Simulation summary

[r2SCANh] ferroelectric LiNbO3 (space group R3c): V/N = 10.5 Å3/atom [measured: volume 10.62 Å³/atom (300 K, diffraction)]
[r2SCAN+rVV10] Se4SCl2 (space group P1): magnetic moment = 0.00 μ_B/atom
[HSEsol] Ag2Tm5Na3Te10 (space group P-3m1) (remark: 4f levels left out): calculated band-gap energy = 0.73 eV
[DFT (r2SCAN)] FeLi5N2 (space group Immm): magnetic moment = 0.38 μ_B/atom
[DFT (PBE)] Re2Zr (space group P6_3/mmc): V/N = 17.6 Å3/atom
[DFT (r2SCAN)] BaGe2S5 (space group Fd-3m): V/N = 26.7 Å3/atom [measured: volume 25.84 Å³/atom (diffraction)]
[DFT (r2SCAN)] CoMnKP2 (space group P4/nmm): formation energy from the elements = -0.60 eV per atom
[hybrid DFT (HSE06)] ScLiCs2F6 (space group Fm-3m): formation energy from the elements = -3.42 eV per atom
[r2SCAN+rVV10] NbI (space group P63/m): magnetic moment = 0.00 μ_B/atom
[r2SCAN+U] OsNiNa2O6 (space group P2_1/c): V/N = 10.8 Å3/atom
[DFT (r2SCAN)] Ga3Ca4 (space group P4/mmm): density = 3.14 g cm⁻³, ΔE vs. competing phases = 91 meV per atom, cohesive energy = 2.79 eV per atom, total density of states (TDOS) at EF = 0.68 per eV per atom
[r2SCAN+rVV10] Ti5K2O8N2 (space group C2/m): V/N = 12.6 Å3/atom
[hybrid DFT (HSE06)] anti-bixbyite Be3P2: calculated minimum direct band gap = 1.47 eV
[DFT (r2SCAN)] Pd3Ho2Sb2 (space group Pn-3m) (remark: 4f moments left out): magnetic moment = 0.00 μ_B/atom
[a learned potential (on structures that it relaxed and DFT didn't)] Ta4WSi3 (space group I4/mcm), ion: Cu, by: interstitial, directions: 1: Cu interstitial migration energy Em (machine learning interatomic potential) = 0.56 eV
[r2SCAN+U] V3Tc2F15 (space group Cm): V/N = 15.3 Å3/atom
[r2SCAN+D4] POCl5 (space group R3m): formation energy from the elements = -0.93 eV per atom
[r2SCAN+rVV10] Pd2Rb5Cl9 (space group C2/m): density = 3.45 g cm⁻³, ΔE vs. competing phases = 23 meV per atom, cohesive energy = 3.27 eV per atom
[hybrid DFT (HSE06)] AuKSe (space group Cmcm): calculated minimum direct band gap = 3.15 eV
[DFT (r2SCAN)] KIrIn5 (space group P4/mmm): magnetic moment = 0.00 μ_B/atom
[r2SCAN+U] triclinic VFeO4: modulus of rigidity = 43 GPa, modulus of elasticity = 113 GPa
[DFT (PBE)] MoHgO4 (space group C2/c): density = 6.77 g cm⁻³, ΔE vs. competing phases = -13 meV per atom, cohesive energy = 4.60 eV per atom
[DFT (r2SCAN)] BaCsP (space group P4/nmm): magnetic moment = 0.00 μ_B/atom
[DFT (r2SCAN)] CuCo7Fe (space group R3): formation energy from the elements = 0.01 eV per atom
[r2SCAN+rVV10] AlCaSiH (space group P3m1): ΔE vs. competing phases = 4 meV per atom
[DFT (r2SCAN)] trigonal Mo2HfO8 (space group P-3m1): r2SCAN electronic dielectric constant = 3.32
[DFT (r2SCAN)] Ir3OsYLa (space group R-3m): density = 14.86 g cm⁻³, cohesive energy = 6.89 eV per atom, total density of states (TDOS) at EF = 0.743 per eV per atom
[r2SCAN+rVV10] LaTeF (space group P4/nmm): density = 6.77 g cm⁻³, cohesive energy = 5.59 eV per atom
[an optimally tuned hybrid (PBE-based, with a spin-orbit correction)] defect chalcopyrite CdIn2Te4 (space group I-4): calculated energy difference ΔEg between the smallest direct and fundamental band gaps using the optimally tuned (OT) hybrid = 0.00 eV
[hybrid DFT (HSE06)] Bi2TeSe2 (space group Pnma): calculated minimum direct band gap = 1.20 eV [measured: Bi2TeSe2 (alloy, R-3m): band gap 0.25 eV (ARPES at 10-80 K)]
[r2SCAN+rVV10] CuTlS (space group P2_13): V/N = 20.8 Å3/atom
[hybrid DFT (HSE06)] Cr3O8 (space group P-1): V/N = 15.7 Å3/atom